DFT results

According to DFT (r2SCAN), YPdHgGe2 in I-4m2 has a calculated bandgap energy of 0.00 eV.
According to DFT-PBEsol, KInSe2 in P-3m1 (at the lattice parameters of KScSe2) has a calculated bandgap energy of 1.29 eV. As measured, KInSe2 (C2/c) has a band gap of 2.71 eV (film, UV/visible spectroscopy).
At the hybrid DFT (HSE06) level, Ba2PtAu in Amm2 (under 1.5 GPa) shows a calculated bandgap energy of 0.00 eV.
According to vdW-DF3-opt2, bcc Ta has a calculated bandgap energy of 0.00 eV. When Ta (Im-3m) is measured, the band gap is 0 eV (a metal, no gap).
At the DFT (LDA) level, LiMgTeI in P3m1 shows a calculated bandgap energy of 2.47 eV.
At the HSEsol level, Y3SbSe2 in Immm (at the lattice parameters of Y3SbTe2) shows a calculated bandgap energy of 0.00 eV.
At the HSEsol level, NaAgGa2Te4 in I-4 shows a calculated bandgap energy of 1.63 eV.
At the r2SCAN+D4 level, In4Al4NAs7 in R3m shows a calculated bandgap energy of 0.00 eV.